{"formula": "ordered Sn0.5Si1.5Ge3Pb", "sg": "P31m, no. 157", "case": "-2.4% biaxial strain in the (0001) plane", "xc": "WC", "remark": "doubtful", "energy relative to the unstrained structure [meV/atom]": 13.52}
{"formula": "TaMoSe4", "case": "two-dimensional crystal, -1% uniaxial strain in its plane, at right angles to a shortest lattice vector", "xc": "PET-OMat-S (machine-learned potential)", "energy relative to the unstrained structure [meV/atom]": 0.574, "uniaxial membrane stress (negative in compression) [N/m]": -0.542}
{"formula": "molybdenum(IV) telluride", "sg": "P2_1/m, no. 11", "case": "-1.6% biaxial strain in the (001) plane", "xc": "DFT-LDA", "density of states N(E) averaged over approximately E_F ± 0.4 eV [states/eV per atom]": 0.368, "energy relative to the unstrained structure [meV/atom]": 4.482, "average in-plane stress (tensile positive) [GPa]": -1.984}
{"formula": "Ru2IrNi", "sg": "P3m1, no. 156", "xc": "DFT (PBEsol)", "cell volume per atom [Å3/atom]": 12.9}
{"formula": "ordered Hf0.5Ti0.5Ge0.5Si1.5", "sg": "C2, no. 5", "case": "-2.4% biaxial strain in the (010) plane, other dimensions held", "xc": "DFT (PBE)", "mean nearest-neighbour (NN) spacing [Å]": 2.558, "distance from germanium to the closest atom in its first coordination shell [Å]": 2.552, "maximum first-shell bond length around germanium [Å]": 3.311}
{"formula": "ordered Mg0.25Cd0.25Zn0.5O", "sg": "C2, no. 5", "case": "C2 order", "xc": "MACE-MPA-0 (machine-learned potential)", "polycrystalline transverse sound velocity [km s⁻¹]": 2.342, "Debye characteristic temperature from elastic data [K]": 326.1}
{"formula": "tetragonal lanthanum oxide chloride", "xc": "r2SCAN meta-GGA", "cell volume per atom [Å3/atom]": 19.6, "measured": "volume 19.47 Å³/atom (293 K, diffraction)"}
{"formula": "FeIr3", "sg": "Pm-3m", "xc": "DFT (PBEsol)", "single-crystal elastic constant C44 [GPa]": 285.4, "Poisson's ratio ν_H in the Hill approximation": 0.227, "longitudinal wave speed c_L in a polycrystal [km s⁻¹]": 5.856, "polycrystalline transverse sound velocity [km s⁻¹]": 3.480, "Debye characteristic temperature from elastic data [K]": 486.1}